- CdNpCl6 (C2/m): r2SCAN+rVV10 maximum local spin magnetic moment μ<sub>spin</sub> within a sphere 2.85 Bohr magnetons
- Y<sub>2</sub>Fe<sub>3</sub>B<sub>6</sub> (#65): r²SCAN maximum local spin magnetic moment μ<sub>spin</sub> within a sphere 2.26 Bohr magnetons
- Fe2Al3Si (Fd-3m): r²SCAN maximum local spin magnetic moment μ<sub>spin</sub> within a sphere 1.27 Bohr magnetons, ΔE (lowest non-altermagnetic order minus lowest altermagnetic order) -25 meV per magnetic atom
- SrCoN (#131): r²SCAN maximum local spin magnetic moment μ<sub>spin</sub> within a sphere 1.43 Bohr magnetons, ΔE (lowest non-altermagnetic order minus lowest altermagnetic order) -362 meV per magnetic atom
- ScZrIn<sub>2</sub> (#65): r²SCAN maximum local spin magnetic moment μ<sub>spin</sub> within a sphere 0.44 Bohr magnetons
- ZrFe<sub>2</sub>SiP (#107): r²SCAN maximum local spin magnetic moment μ<sub>spin</sub> within a sphere 0.72 Bohr magnetons
- V<sub>6</sub>MnGa<sub>5</sub> (#65): r²SCAN maximum local spin magnetic moment μ<sub>spin</sub> within a sphere 3.22 Bohr magnetons
- Mg<sub>5</sub>CrSe<sub>6</sub> (#12): r²SCAN maximum local spin magnetic moment μ<sub>spin</sub> within a sphere 3.56 Bohr magnetons
- CrBAsO (#26): r²SCAN maximum local spin magnetic moment μ<sub>spin</sub> within a sphere 3.12 Bohr magnetons, ΔE (lowest non-altermagnetic order minus lowest altermagnetic order) -277 meV per magnetic atom
- Gd(TeO<sub>3</sub>)Br (#62): r²SCAN maximum local spin magnetic moment μ<sub>spin</sub> within a sphere 6.84 Bohr magnetons, ΔE (lowest non-altermagnetic order minus lowest altermagnetic order) -0.1 meV per magnetic atom
- MgPdF<sub>4</sub> (#65): r²SCAN maximum local spin magnetic moment μ<sub>spin</sub> within a sphere 1.44 Bohr magnetons
- ZnNiF<sub>4</sub> (#65): r2SCAN+U maximum local spin magnetic moment μ<sub>spin</sub> within a sphere 1.75 Bohr magnetons
- Rb3Fe2Cl9 (P-3m1): r2SCAN+U+rVV10 maximum local spin magnetic moment μ<sub>spin</sub> within a sphere 3.97 Bohr magnetons
- BiCrCl<sub>6</sub> (#5): r2SCAN+U+rVV10 maximum local spin magnetic moment μ<sub>spin</sub> within a sphere 2.73 Bohr magnetons
- CrPS4 (C2/m): r2SCAN+rVV10 maximum local spin magnetic moment μ<sub>spin</sub> within a sphere 2.72 Bohr magnetons [experimental value: ordered moment 2.8 μB (for Cr, 3 K, neutron powder diffraction)]
- Ti<sub>4</sub>Zn<sub>3</sub>In (#123): r²SCAN maximum local spin magnetic moment μ<sub>spin</sub> within a sphere 0.82 Bohr magnetons, ΔE (lowest non-altermagnetic order minus lowest altermagnetic order) -113 meV per magnetic atom